{"compound": "tetragonal CaSe·2H₂O", "space_group": "P4mm, no. 99", "system": "compare: mixture", "method": "RPBE against the same mixture", "RPBE energy relative to the mixture of competing phases [meV per atom]": 82}
{"compound": "monoclinic potassium uranium telluride (K₂UTe₃)", "space_group": "C2/m, no. 12", "method": "DFT (PBE)", "volume per atom [Å³/atom]": 38.9, "experiment": "volume = 37.38 Å³/atom (diffraction)"}
{"compound": "trigonal Pu₂O₂S", "space_group": "P3̄m1, no. 164", "method": "DFT (r2SCAN)", "heat of formation [eV per atom]": -3.12}
{"compound": "Mn2Si", "space_group": "P-3m1", "method": "DFT (PBE)", "D_calc [g/cm3]": 6.81, "E_hull (compound itself excluded from the hull) [meV per atom]": 33, "E_coh [eV per atom]": 4.44, "total DOS at the Fermi energy [per eV per atom]": 0.73, "experiment": "Mn2Si (phase not stated): density = 6.2 g/cm³ (288 K)"}
{"compound": "hexagonal SrAgPb intermetallic", "space_group": "P6₃/mmc, no. 194", "method": "DFT (r2SCAN)", "volume per atom [Å³/atom]": 28.8}
{"compound": "tetragonal Lu₄HfTl₃ intermetallic", "space_group": "I4/mcm, no. 140", "method": "DFT (r2SCAN)", "highest magnetic moment on any atom [μ_B]": 0.35, "volume magnetization μ0M [T]": 0.04, "Fermi-level spin polarization magnitude [%]": 7, "energy gain of the FM state over the most stable alternative spin configuration [meV per magnetic atom]": 2}
{"compound": "orthorhombic GdPt₂Cd₅ intermetallic", "space_group": "Immm, no. 71", "method": "DFT (r2SCAN)", "remark": "the magnetic order is undecided", "highest magnetic moment on any atom [μ_B]": 7.05, "volume magnetization μ0M [T]": 0.00, "Fermi-level spin polarization magnitude [%]": 0.0, "energy gain of the FM state over the most stable alternative spin configuration [meV per magnetic atom]": -4}
{"compound": "TiPtAl", "space_group": "P-62m", "method": "DFT (r2SCAN)", "D_calc [g/cm3]": 9.32, "E_hull (compound itself excluded from the hull) [meV per atom]": 34, "E_coh [eV per atom]": 5.61, "total DOS at the Fermi energy [per eV per atom]": 0.66}
{"compound": "monoclinic nickel molybdenum oxide (NiMo₂O₇)", "space_group": "P2₁, no. 4", "method": "DFT (r2SCAN)", "D_calc [g/cm3]": 5.40, "E_coh [eV per atom]": 5.43}
{"compound": "hexagonal scandium cobalt boride (ScCo₃B₂)", "space_group": "P6/mmm, no. 191", "method": "DFT (r2SCAN)", "D_calc [g/cm3]": 6.67, "E_hull (compound itself excluded from the hull) [meV per atom]": 7, "E_coh [eV per atom]": 5.56, "total DOS at the Fermi energy [per eV per atom]": 0.33}
{"compound": "P5N5Cl10", "space_group": "P1", "method": "r²SCAN+D4", "calculated E_gap [eV]": 3.37}
{"compound": "Ac6OsI10", "space_group": "P-1", "method": "r²SCAN+rVV10", "net magnetization [Bohr magnetons per atom]": 0.00}